Compound  Space group  System  Theory  Remark  Result  experiment
ordered Ba$_{0.5}$Sr$_{0.25}$Ca$_{0.25}$Se$_{0.75}$S$_{0.25}$  Pm  -  HSE06  -  calculated E$_{gap}$ 2.85 eV  -
ordered Hf$_{0.25}$Ti$_{0.75}$MoC$_{2}$  P2/m  neutral missing C atom (site 1 of 3), 32-atom supercell, elemental reference states  r2SCAN-L  doubtful: it includes the strain energy of another functional's geometry  defect formation energy -0.03 eV  -
LiLaPtSn  F-43m  Ir substituting for Pt, 1 in 8  r2SCAN  -  calculated largest energy gap near the Fermi level 0.794 eV; calculated HOMO-LUMO gap 0.000 eV  -
CaMg$_{2}$Pd$_{9}$  P4/mmm  neutral missing Pd atom (site 1 of 4), simulation box of 24 atoms  OFR2  -  electronic DOS in a window of about ±0.4 eV centered on the Fermi energy 0.783 states/eV per atom  -
Ta$_{2}$NbRu$_{2}$Cu  P4mm  -  PBEsol  -  lowest optical phonon frequency at Γ (imaginary shown as negative) 76.93 cm-1  -
K$_{2}$NaGa$_{3}$Te$_{6}$  C2/m  -  PBEsol  doubtful: the cell and its end members may not have kept one structure  alloy formation enthalpy from the R$\bar{3}$m parent compounds NaGaTe$_{2}$ and KGaTe$_{2}$ 5.407 meV/atom  -
Sr$_{2}$CoTcO$_{6}$(100) surface  I4/m  10.9-Å-thick slab  PBEsol  not the ground state  electronic DOS in a window of about ±0.2 eV centered on the Fermi energy 0.455 states/eV per atom; spin polarization ratio near the Fermi energy -96.65 %; maximum local spin moment 2.276 μ_B  -
CoPt$_{3}$  Pmmm  -  SOGGA  -  electronic DOS in a window of about ±0.4 eV centered on the Fermi energy 1.271 states/eV per atom; spin polarization ratio near the Fermi energy -23.05 %; maximum local spin moment 1.964 μ_B  CoPt3 (Pm-3m): ordered moment 1.64 μB (for Co, polarized neutron diffraction)
Ca2Ir2In  P4/mbm  -  PBEsol  -  ΔE$_{f}$ -0.34 eV/atom  -
Cd2Hg3S3Se2  Imm2  -  HSE06  -  unit-cell edge length a 4.256 Å; length of lattice vector b 4.255 Å; c 29.97 Å; theoretical density 6.613 g/cm³; average nearest-neighbor distance 2.583 Å; shortest nearest-neighbor distance 2.559 Å  -
TiMo$_{3}$Se$_{5}$Te$_{3}$  P1  neutral Se self-interstitial, 24-atom supercell, elemental reference states  r2SCAN  doubtful: it includes the strain energy of another functional's geometry  defect formation energy 1.94 eV  -
Au$_{8}$In  C2/m  -  PBEsol  -  ΔE$_{f}$ -0.06 eV/atom  -
Ti$_{2}$PtNi$_{2}$(100) surface  P4/mbm  10.1-Å-thick slab  PBEsol  -  E$_{vac}$ − E$_{F}$ 3.99 eV  -
ordered CdS$_{0.4}$Se$_{0.6}$(100) surface  I$\bar{4}$m2  4.2-Å-thick slab  r2SCAN+D3(BJ)  -  calculated E$_{gap}$ 2.25 eV  -
Mg3La3Ir2Au  P-62m  (10-10) surface, 13.1 Å film  r2SCAN  -  average nearest-neighbor distance 2.774 Å; height difference between the highest and lowest nuclei in the film 12.47 Å; shortest nearest-neighbor distance 2.629 Å  -
Sc$_{4}$InBiN$_{2}$(11$\bar{2}$0) surface  P$\bar{6}$m2  6.6-Å-thick slab  PET-MAD-S 1.6 (machine-learned potential)  -  E$_{surf}$ 1.22 J m⁻²  -